Simulation summary

compound  space group  system  method  remark  enthalpy of formation [eV atom⁻¹]  expt.
orthorhombic RuWNiCuAl4  Fmm2  -  PET-OMat-S (machine-learned potential)  -  -0.3  -
tetragonal Cu2ZrF8  I422  -  PBEsol  -  -2.5  -
monoclinic Ca2LaYGa4Si4  C2/m  -  r2SCAN  -  -0.6  -
hexagonal Y3Pd2Sn3  P-62m  -  vdW-DF2  doubtful: it includes the strain energy of another functional's geometry  -0.7  -
tetragonal KNaCdSnS4  I-4  -  PBEsol  -  -0.8  -
VCo4Al5  P4/mmm  -  SevenNet-0 (machine-learned potential)  -  -0.6  -
orthorhombic Ta3NbNi12  Immm  -  r2SCAN  -  -0.3  -
BeHg2ZnSeTe3  Pm  -  r2SCAN  -  -0.4  -
orthorhombic Sc2HfNiCu2Al3  Amm2  -  r2SCAN+rVV10  -  -0.5  -
LiFeSn2O6  C2/c  -  HSE06  not the ground state  -1.7  -
orthorhombic YRuSn2  Cmcm  -  PBEsol  -  -0.6  -
tetragonal Ti2Ag3AuGa2  P4mm  -  PBEsol  -  -0.1  -
orthorhombic YbPtGe  Pnma  -  HSE06  doubtful: it includes the strain energy of another functional's geometry  -1.0  -
tetragonal V2Co2Zn  P4/mbm  -  HSE06  doubtful: it includes the strain energy of another functional's geometry  0.1  -
triclinic ScAu8Ga2  P-1  -  PBEsol  -  -0.3  -
rhombohedral Ag3Cu  R-3m  -  vdW-DF-cx  doubtful: it includes the strain energy of another functional's geometry  0.1  -
orthorhombic V2MoAl  Ama2  -  PBEsol  -  -0.2  -
high tridymite (silica)  -  -  LDA  doubtful: it includes the strain energy of another functional's geometry  -3.1  SiO2 (P3121): formation enthalpy = -910.9 kJ/mol (298 K, Kubaschewski thermochemical tables)
monoclinic Sc2Ga3AlN6  C2/m  -  mBEEF  doubtful: it includes the strain energy of another functional's geometry  -0.9  -
PdPtNi4B2  Amm2  -  AM05  doubtful: it includes the strain energy of another functional's geometry  -0.3  -
triclinic Pt7Cu4  P-1  -  PBEsol  -  -0.1  -
YScIr  Pnma  -  MACE-MPA-0 (machine-learned potential)  doubtful: it relaxed to a cell whose proportions differ from the given one's by over 8%  -0.8  -
orthorhombic LaCeInGe2  Cmmm  -  HSE06  doubtful  -1.0  -
Zr4N  Cmce  -  PBEsol  -  -0.8  -
monoclinic K2SrZn2Se2S2  Cm  -  r2SCAN  -  -1.4  -
VCr7  I4/mmm  -  PET-OMat-S (machine-learned potential)  -  0.0  -
YPt5Al2  I4/mmm  -  r2SCAN+SOC  doubtful: it includes the strain energy of another functional's geometry  -1.1  -
triclinic SnPb5O8  P-1  -  r2SCAN+rVV10  -  -1.4  -
triclinic Co2Rh4Ni5  P-1  -  PBEsol  -  0.0  -
orthorhombic Sc2Ir3RuAs4  C222  -  r2SCAN  -  -0.5  -
monoclinic NbWTe4  Cm  freestanding sheet, 1L  rev-vdW-DF2  -  -0.1  -
triclinic LiBaBiI3Cl3  P1  -  r2SCAN  -  -1.7  -